First-principles data

TmNi2B2C (I4/mmm, tetragonal) by HSE06+D3 → Debye temperature 467 K; vs measured: TmNi2B2C (phase not stated): Debye temperature = 320 K (1.5 to 400 K, calorimetric, specific heat)
M-fergusonite SmNbO4 by HSE06+D3 (remark: 4f levels left out) → calculated lowest direct bandgap 5.44 eV; vs measured: band gap = 4.95 eV (monoclinic fergusonite, powder, UV-vis diffuse reflectance)
GdCd4O(BO3)3 (Cm, monoclinic) by DFT (LDA) → cell parameter a 7.808 Å, length of lattice vector b 15.443 Å, c-axis lattice parameter 3.478 Å, beta 99.85 deg
zircon (ZrSiO4) by revTPSS → volume per atom 11 Å^3/atom; vs measured: volume = 10.93 Å³/atom (diffraction)
chalcopyrite ZnSiP2 (I-42d, tetragonal) by OFR2 → elastic stiffness c33 144 GPa, elastic stiffness c44 73.8 GPa, elastic stiffness c66 71.9 GPa
rock-salt SrS (Fm-3m) by B3LYP → volume per atom 28 Å^3/atom; vs measured: volume = 27.14 Å³/atom (diffraction)
GdAgGe (P-62m, hexagonal) by r2SCAN+D3 (remark: in its own antiferromagnetic order) → net magnetization 0.0 μB per atom
face-centered cubic Ir by AM05 → cell parameter a 3.819 Å; vs measured: a = 3.84 Å